formula & symmetry & system & theory & remark & highest optical phonon frequency at Γ [cm⁻¹] & experiment \\
\hline
KInBr2 & P-3m1 & - & PET-MAD-S 1.6 (machine-learned potential) & without LO-TO splitting & 135 & - \\
SrAuAs & P6$_3$/mmc & -3% biaxial strain in the (10-10) plane & GGA-PBE & doubtful: the k-mesh, or the interpolation on it, may be too coarse; without LO-TO splitting & 167 & - \\
zinc-blende aluminum antimonide & - & - & PET-OMat-S (machine-learned potential) & without LO-TO splitting & 304 & highest zone-centre phonon = 319 cm⁻¹ (infrared reststrahlen reflectivity) \\
MnPtSb & F-43m & - & r2SCAN meta-GGA & without LO-TO splitting & 177 & - \\
GeSi$_2$ & C2/m & +1.2% uniaxial strain along [100] & MACE-MPA-0 (machine-learned potential) & without LO-TO splitting & 407 & - \\
h-boron nitride & P6$_3$/mmc & +1.12% shear strain between [1-100] and [11-20] & rev-vdW-DF2 & without LO-TO splitting & 1353 & unstrained BN (hexagonal, AA' stacking, P63/mmc): highest zone-centre phonon = 1366 cm⁻¹ (Raman spectroscopy) \\
Nb3AsP2 & Fdd2 & - & GGA-PBEsol & without LO-TO splitting & 400 & - \\
SnSi$_{11}$ & P3m1 & - & SevenNet-l3i5 (machine-learned potential) & without LO-TO splitting & 432 & - \\
BC8 germanium & - & - & r2SCAN meta-GGA & without LO-TO splitting & 250 & Ge (Fd-3m): highest zone-centre phonon = 301 cm⁻¹ (Raman spectroscopy) \\
CoPdGe & P4/nmm & - & PET-OMat-S (machine-learned potential) & without LO-TO splitting & 287 & - \\
ZrW$_2$ & Fd$\bar{3}$m & -3.6% biaxial strain in the (001) plane, other dimensions held & PW91 & without LO-TO splitting & 302 & - \\
GaAl$_4$As$_5$ & R3m & - & PET-OMat-S (machine-learned potential) & without LO-TO splitting & 375 & - \\